First-principles data

tetragonal HfZrTiN3 in I4mm, No. 107 | PBE | density of states N(E) averaged over approximately E_F ± 0.2 eV: 0.346 states/eV per atom
half-Heusler TiCoAs | PET-OMat-S+D3(BJ) (machine-learned potential) | average volume per atom: 14.2 Å³/atom
tetragonal In4P3As in P-4m2, No. 115 | r²SCAN (remark: doubtful: it includes the strain energy of another functional's geometry) | formation energy per atom: -0.38 eV per atom
CuAu-ordered GaAlN2 | PBEsol | lattice parameter a: 3.142 Å | c: 4.423 Å | theoretical density: 4.744 g cm⁻³ | mean nearest-neighbour distance: 1.908 Å
3C-SiC, +3.6% shear deformation between [001] and [110] | PBEsol (remark: without LO-TO splitting) | ω_max(Γ): 806 1/cm [experiment: unstrained SiC (3C (zinc blende), F-43m): highest zone-centre phonon 797.5 cm⁻¹ (292 K, FTIR reflectance)]
tetragonal HfZrTi2N4 in P4/mmm, No. 123 | PET-OMat-S (machine-learned potential) | bulk modulus B: 258 GPa
hexagonal KSnP in P6_3/mmc, No. 194 | rSCAN | computed band-gap energy: 0.00 eV
zinc-blende InP in F-43m, No. 216 | GW (G0W0 from PBE) | computed min. direct gap: 1.196 eV [experiment: band gap 1.34 eV (298 K)]
hexagonal TaB2 | rSCAN | average volume per atom: 9.1 Å³/atom [experiment: volume 8.93 Å³/atom (diffraction)]
tetragonal ZrHfO4 in I4_1/a, No. 88, lattice fixed to that of ZrGeO4 | PBEsol | hole effective mass m_h* harmonically averaged over directions: 1.111 m0
hexagonal TiB2, ε_[1-100] = +1.2%, uniaxial | r²SCAN | room-temperature resistivity: 7.2 μΩ cm [experiment: unstrained TiB2 (P6/mmm): resistivity 6.6 μΩ cm (single crystal, 298 K)]
tetragonal In2AlPAs2 in I-4m2, No. 119 | r²SCAN | hole effective mass m_h* harmonically averaged over directions: 0.167 m0
zinc-blende BP, ε_[111] = +1.5%, uniaxial | PBEsol | average volume per atom: 11.7 Å³/atom [experiment: unstrained BP (F-43m): volume 11.77 Å³/atom (diffraction)]
B1 AgBr, external pressure of 4 GPa | PBEsol | average volume per atom: 21.4 Å³/atom [experiment: AgBr (Fm-3m) at ambient pressure: volume 24.04 Å³/atom (diffraction)]
fluorite-type LaH2 | PBE+D3(BJ) | average volume per atom: 14.6 Å³/atom [experiment: volume 15.09 Å³/atom (diffraction)]
hexagonal CdZnS2 in P6_3mc, No. 186 | HSE06@PBE | computed min. direct gap: 2.428 eV